compound, space group, case, theory, remark, result, experimental value
Ta4InTe4Se4(001) surface, "F-43m, no. 216", 5.6 Å thick layer, GGA-PBEsol, -, density of states within about 0.2 eV of the Fermi level 0.686 states/eV per atom, -
TiGeSi, "F222, no. 22", -, GGA-PBEsol, -, density of states within about 0.4 eV of the Fermi level 0.376 states/eV per atom, -
Y4P2S3, "P-6m2, no. 187", -, optB88-vdW, -, volume 24.7 Å³/atom, -
ReSTe, F-43m, -, GGA-PBEsol, -, volume 21.0 Å³/atom, "volume = 21.11 Å³/atom (296 K, diffraction)"
orthorhombic lanthanum scandate, "Pnma, no. 62", -, TPSS, doubtful: it includes the strain energy of another functional's geometry, formation energy -3.60 eV/atom, -
rock-salt NaCl, "Fm-3m, no. 225", "S_Cl defect, 1 out of 27", GGA-PBEsol, -, net spin moment of the cell 1 μB; largest spin moment on one atom 0.639 μB, -
LiHS, Pmc21, "P substituting for S (site 1 of 2), 1 in 8", r²SCAN, -, net spin moment of the cell 1 μB; largest spin moment on one atom 0.362 μB, -
TiSnSe4, -, sheet, GGA-PBEsol, -, work function 5.76 eV, -